C3Y4 (space group I-43d), under an applied pressure of 3 GPa by PET-OMat-S (machine-learned potential) -> volume 17 Å³ per atom
CNbTi (space group P3m1), P3m1 ordered phase, 25% dissimilar pairs by DFT-r2SCAN -> volume 14 Å³ per atom
HfO4Ti (space group P-421m), (001) plane strained biaxially by +1%, remaining dimensions unchanged by DFT-PBEsol -> theoretical band gap 2.3 eV; vs measured: HfO4Ti (orthorhombic, Pbcn): optical gap 3.42 eV (nanostructure, nanocrystalline sputtered film, allowed indirect transition, optical transmission)
LaRh2Ga2 (space group P4/nmm) by DFT-r2SCAN -> formation energy from the elements -0.9 eV per atom
Ir3Mg4Pd3Ta2 (space group P4/mmm) by DFT-HSE06 -> compression modulus 136 GPa
SrAu2Zn2 (space group P4/nmm) by DFT-r2SCAN (remark: doubtful) -> DOS within ~0.2 eV of EF 0.432 states/eV per atom, arithmetic mean of the Voigt and Reuss shear moduli 13.99 GPa, Young's modulus E in the Hill approximation 39.50 GPa, νH 0.412, polycrystalline longitudinal elastic wave velocity vl 3.122 km s⁻¹, aggregate shear-wave velocity VS 1.209 km s⁻¹
ZrGeO4 (space group I41/a), +2.25% shear strain between [100] and [001] by DFT-PBEsol -> energy difference ΔE with respect to the unstrained lattice 1.234 meV atom⁻¹, shear stress 1.695 GPa
Ge7C (space group P-43m) by CHGNet 0.3.0 (machine-learned potential) -> volume 20 Å³ per atom
Pd8Zr (space group I4/mmm) by DFT-PBEsol -> DOS within ~0.2 eV of EF 0.945 states/eV per atom
Au2In4Pd (space group R-3m) by SevenNet-l3i5 (machine-learned potential) -> compression modulus 68 GPa
CaRhFeAsP (space group Imm2) by mBEEF -> DOS within ~0.2 eV of EF 0.378 states/eV per atom
CoLaSb (space group I41md) by DFT-HSE06 (remark: doubtful: it relaxed to a cell whose proportions differ from the given one's by over 8%) -> volume 23 Å³ per atom
AlAuLa (space group P-6m2) by RPA@r2SCAN -> formation energy from the elements -0.7 eV per atom
NbMo2O6 (space group P42/mnm), -3% biaxial strain in the (100) plane by DFT-r2SCAN -> theoretical band gap 0.0 eV
Ca2O8SnTi2 (space group C2/m) by HSE06+BSE -> ground-state direct-exciton binding energy 1.111 eV, lowest optically allowed excitonic transition energy 3.874 eV, refractive index at 589 nm including excitonic effects 2.138
HOScSe (space group P21/m), using the LuHOSe cell parameters by DFT-PBEsol -> CBM effective mass 1.18 m0
Nb (space group Pm-3n) by DFT-HSE06 -> DOS within ~0.2 eV of EF 0.784 states/eV per atom
MoS3SeW, 2D slab, uniaxial ΔL/L0 = -1% along the in-plane direction orthogonal to a shortest lattice vector by PET-OMat-S (machine-learned potential) -> lowest q = 0 optical phonon frequency ν_opt (minus sign if imaginary) 124.4 1/cm
As2SSe2 (space group R-3m), uniaxial [11-20] strain of +2.4%, laterally clamped by TM -> theoretical smallest valence-to-conduction band gap at the same k-point 0.544 eV
CsHTe (space group P21/m) by DFT-PBEsol -> volume 38 Å³ per atom
C4H8N10O8 (space group P-1), at 3 GPa by r2SCAN+D3(BJ) (remark: doubtful) -> CBM effective mass 3.96 m0
GeNi3PdRu2Si2 (space group Ama2) by PET-OMat-S (machine-learned potential) -> arithmetic mean of the Voigt and Reuss shear moduli 75.87 GPa, Young's modulus E in the Hill approximation 202.8 GPa, frequency of the highest optical mode at Γ in the computed cell 395.9 1/cm, energy relative to the Amm2 ordering with 67% unlike pairs -2.210 meV atom⁻¹, νH 0.336, polycrystalline longitudinal elastic wave velocity vl 5.866 km s⁻¹
Al2CuIr2Ti (space group P4mm) by PET-OMat-S (machine-learned potential) -> lowest q = 0 optical phonon frequency ν_opt (minus sign if imaginary) 48.45 1/cm
NiO4Sr2 (space group I4/mmm), FM by DFT (LDA) -> net magnetization 0.1 μB/atom
S3Zr2 (space group C2/m) by DFT-PBEsol -> theoretical band gap 0.0 eV
CrCu2Se4 (space group Aem2) by rev-vdW-DF2 -> volume 21 Å³ per atom
Ca5In (space group C2/m) by HSEsol -> theoretical band gap 0.0 eV
rock-salt CdO, uniaxial [001] strain of +2.25%, laterally clamped by DFT (LDA) (remark: without LO-TO splitting) -> highest Γ-point phonon frequency 270 1/cm; vs measured: unstrained CdO (rocksalt, Fm-3m): highest zone-centre phonon 262 cm⁻¹ (infrared measurements)
Fe2Mn3Ni2 (space group Imm2) by MEAM (force field) -> compression modulus 157 GPa
MgPt4Zn3 (space group I4/mmm), -2.4% isotropic strain within the (100) plane by PET-OMAD-S (machine-learned potential) -> energy difference ΔE with respect to the unstrained lattice 12.74 meV atom⁻¹, mean in-plane normal stress in the tension-positive convention -6.240 GPa
BaTe3Ti (space group P3m1) by WC -> theoretical band gap 0.2 eV
ReS6Se2Ta3 (space group Imm2) by r2SCAN+D3(BJ) -> formation energy from the elements -1.1 eV per atom